Calculations on cubic CaTiO3 with PBE yield a mean electron effective mass of 0.55 m_e.

Calculations on L12 Pd3Au (Pm-3m) (+2% biaxial strain in the (110) plane) with PBEsol yield a density of states within about 0.2 eV of the Fermi level of 1.290 states/eV per atom, an energy relative to the unstrained cell of 10.77 meV/atom and a mean in-plane stress, positive in tension of 5.713 GPa.

With PBE, we obtain for In7P6As (Cm) a hole mass (harmonic mean over directions) of 0.122 m_e.

With HSE06@PBE, we obtain for SrSnO3 (Imma) a computed band gap of 2.97 eV. When SrSnO3 (Pnma) is measured, the band gap is 4.1 eV.

With SevenNet-l3i5 (machine-learned potential), we obtain for Nb2Se5 (I4/mmm) an elastic constant C11 of 52.95 GPa, an elastic constant C12 of 55.29 GPa, an elastic constant C13 of 31.54 GPa, an elastic constant C33 of 44.51 GPa and an elastic constant C44 of 5.90 GPa.

With PBE, we obtain for ZnTlGaO4 (R3m) a computed smallest direct gap of 0.355 eV.

With PET-OMat-S (machine-learned potential), we obtain for InGaSb2 (P3m1) a lowest optical phonon at the zone centre (negative if imaginary) of 32.06 cm⁻¹.

With PBE, we obtain for NbTiCSi (P4/mmm) (at 1.5 GPa) a change in volume of -0.823 %.

With PBE0@PBE, we obtain for HfO2 (Pca21) (+4.5% shear strain between [100] and [010]) a computed band gap of 6.96 eV. As measured, unstrained HfO2 (monoclinic, P21/c) has a band gap of 5.7 eV.

Calculations on Zr3Si3N8 (P-6) with PBEsol yield a formation energy of -1.17 eV/atom.

Calculations on LiCoF4 (P21/c) (-3% uniaxial strain along [100]) with r²SCAN (remark: not the ground state; without LO-TO splitting) yield a highest zone-center phonon frequency of 600 cm-1.

With GFN1-xTB (tight binding), we obtain for WSe3 (P4/ncc) (remark: doubtful: it relaxed to a cell whose proportions differ from the given one's by over 8%) a computed smallest direct gap of 0.432 eV.

Calculations on NaLiCu2O4 (P-1) with PBE yield a lowest optical phonon at the zone centre (negative if imaginary) of 72.09 cm⁻¹.

With PET-OMAD-S (machine-learned potential), we obtain for InGa2AlSb4 (Pm) a lowest optical phonon at the zone centre (negative if imaginary) of 40.47 cm⁻¹.

Calculations on Hf3Zr3N4 (C2/m) (-3% uniaxial strain along [001]) with PET-OMAD-S (machine-learned potential) yield a volume of 13.7 Å³/atom.

Calculations on HfZr3O8 (I-42m) with PBEsol yield a lattice constant a of 5.056 Å, a lattice constant c of 10.32 Å, a density of 7.306 g/cm³ and a mean distance to the nearest neighbour of 2.066 Å.

Calculations on MnAu (Pm-3m) (+1% uniaxial strain along [001]) with vdW-DF yield a density of states within about 0.4 eV of the Fermi level of 0.623 states/eV per atom, a largest spin moment on one atom of 4.198 μB, an energy relative to the unstrained cell of 0.214 meV/atom and a uniaxial stress, positive in tension of 0.305 GPa. Measurements on unstrained MnAu (distorted CsCl type, P4/mmm) find an ordered moment of 3.5 μB (for Mn).

Calculations on CdZnS2 (R3m) with PBE yield an elastic constant C33 of 111.6 GPa, an elastic constant C44 of 20.15 GPa, a Poisson's ratio (Hill average) of 0.328, a longitudinal speed of sound in a polycrystal of 4.538 km/s, a transverse speed of sound in a polycrystal of 2.297 km/s and an elastic Debye temperature of 269.5 K.

Calculations on Heusler Cu2NiSn with LDA (remark: doubtful: it includes the strain energy of another functional's geometry) yield a formation energy of 0.09 eV/atom. Measurements on Cu2NiSn (alloy, Fm-3m) find a formation enthalpy of -56.39 kJ/mol (298 K, tin solution drop calorimetry).

Calculations on Cd5S4Se (Cm) (+1% biaxial strain in the (010) plane) with PBEsol yield a volume of 25.7 Å³/atom.

Calculations on TaWS2Se2 (P3m1) (-4.5% biaxial strain in the (0001) plane) with PBE+D3(BJ) yield a volume of 17.8 Å³/atom.

Calculations on Li2AgHF2 (P-3m1) (-3% biaxial strain in the (0001) plane) with PBEsol (remark: doubtful) yield a density of states within about 0.2 eV of the Fermi level of 0.087 states/eV per atom.

With LDA, we obtain for AlGe2TaO6 (Fm-3m) (at 4 GPa) a lattice constant a of 7.539 Å, a density of 6.962 g/cm³, a mean distance to the nearest neighbour of 2.012 Å, a shortest distance from Ge to its first shell of neighbours of 2.666 Å, a longest distance from Ge to its first shell of neighbours of 2.666 Å and a change in volume of -1.801 %.

Calculations on InGa3As4 (P-4m2) with PBEsol yield a lattice constant a of 4.077 Å, a lattice constant c of 11.56 Å, a density of 5.392 g/cm³ and a mean distance to the nearest neighbour of 2.481 Å.